Calculated properties

crystal & space group & system & functional & remark & result & lab value \\
\hline
cubic ordered Mg$_{0.25}$Zn$_{0.75}$O & Pm-3m, #221 & V$_{O}^{×}$ (next to 6 Zn), 32-atom simulation cell, with respect to the elemental phases & PBE & - & ΔE$_{f}$ 3.85 eV & - \\
CoCu & P-6m2 & (11-20) surface, 3.7 Å film & PBE & - & net magnetic moment μ 0.94 μB/atom & - \\
SnSi2CGe2 & Imm2 & (010) surface, 5.8 Å film & PBEsol & - & average nearest-neighbor distance 2.234 Å; separation of the film's two opposite outermost atomic planes 4.808 Å; shortest nearest-neighbor distance 1.910 Å & - \\
HfTi2N3 & I4/mmm & (110) surface, 4.4 Å film & PBE & - & average DOS within approximately ±0.2 eV of the Fermi level 0.513 states/eV per atom & - \\
rock-salt SnP & - & O$_{i}^{×}$, 32-atom simulation cell, with respect to the elemental phases & SevenNet-0 (machine-learned potential) & - & ΔE$_{f}$ -1.07 eV & - \\
In4NSbAs2 & P1 & - & PBE & - & average DOS within approximately ±0.4 eV of the Fermi level 0.207 states/eV per atom & - \\
hexagonal AlCo & P-6m2, #187 & - & PBEsol & - & average DOS within approximately ±0.4 eV of the Fermi level 0.741 states/eV per atom; spin polarization P close to the Fermi level -16.21 %; largest on-site spin moment 0.575 Bohr magnetons & - \\
orthorhombic ZnGeN2 & Pna21 & (100) surface, 8.2 Å film & PET-OMAD-S (machine-learned potential) & - & specific surface energy 1.67 J/m2 & - \\
MgAg2 & Immm & (001) surface, 17.7 Å film & r2SCAN & - & average DOS within approximately ±0.2 eV of the Fermi level 0.292 states/eV per atom & - \\
SrZrTe6 & Amm2 & sheet, 1 layer & PBE & doubtful & work function 3.61 eV & - \\
tetragonal MoGeSi & I4mm, #107 & W$_{Mo}$, substitution level 1/9 & PBEsol & - & unit cell dimension a 3.247 Å; cell length c 8.009 Å; average nearest-neighbor distance at the 10-coordinate dopant site 2.655 Å; relative change in volume per atom 0.077 % & - \\
skutterudite CoSb$_{3}$ & - & - & r2SCAN & - & calculated widest DOS gap near the Fermi level E$_{F}$ 0.433 eV; calculated ε(lowest unoccupied) − ε(highest occupied) 0.433 eV & band gap = 0.2 eV (skutterudite, approximate value) \\
tetragonal AgGaTe$_{2}$ & I-42d, #122 & - & r2SCAN & - & calculated VBM–CBM gap 0.71 eV & band gap = 1.32 eV \\
orthorhombic In$_{3}$PAs$_{2}$ & Imm2, #44 & - & r2SCAN & - & calculated widest DOS gap near the Fermi level E$_{F}$ 0.372 eV; calculated ε(lowest unoccupied) − ε(highest occupied) 0.372 eV & In3PAs2 (alloy, F-43m): band gap = 0.7 eV (0 K, transmission edge and photoluminescence) \\
MnFe2Co & P4mm & - & MACE-MPA-0 (machine-learned potential) & without LO-TO splitting & highest phonon wavenumber at q = 0 (without LO–TO splitting) 230 cm⁻¹ & - \\
monoclinic ordered Zr$_{0.5}$Hf$_{0.5}$O$_{2}$ & P2$_{1}$/m, #11 & - & HSE06@PBE & - & calculated widest DOS gap near the Fermi level E$_{F}$ 6.500 eV; calculated ε(lowest unoccupied) − ε(highest occupied) 6.500 eV & - \\
HfTa2NbC4 & P-1 & - & RPBE & - & average DOS within approximately ±0.4 eV of the Fermi level 0.310 states/eV per atom & - \\
orthorhombic Se & Pbam, #55 & (110) surface, 7.2 Å thick film & LDA & doubtful: it includes the strain energy of another functional's geometry & specific surface energy 0.25 J/m2 & Se (P3121): mean surface energy = 0.291 J/m² (sessile drop) \\
orthorhombic GeSi$_{2}$N$_{4}$ & Imma, #74 & - & PBEsol & - & ε$_{∞}$ (isotropic average) 5.838 & - \\
In3GaSe4 & P3m1 & neutral In-on-Ga antisite (site 2 of 2), 48-atom cell, from the pure elements & LDA & doubtful: it includes the strain energy of another functional's geometry & ΔE$_{f}$ -0.10 eV & - \\
hexagonal TiPdGe & P-62m, #189 & (10-10) surface, 3.8 Å thick film & PBE & - & average DOS within approximately ±0.2 eV of the Fermi level 1.308 states/eV per atom & - \\
orthorhombic Ag$_{2}$CuSn & Pmn2$_{1}$, #31 & (100) surface, 9.2 Å thick film & PBEsol & - & specific surface energy 0.81 J/m2 & - \\
orthorhombic NaO$_{4}$Cl & - & (001) surface, 10.7 Å thick film & PBEsol & - & ionization energy 7.60 eV & - \\
rhombohedral ordered Ge$_{1.5}$Si$_{1.5}$N$_{4}$ & R3, #146 & Ga$_{Si}$, substitution level 1/6 & PBEsol & doubtful & total spin magnetic moment of the cell 0.026 Bohr magnetons; largest on-site spin moment 0.083 Bohr magnetons & - \\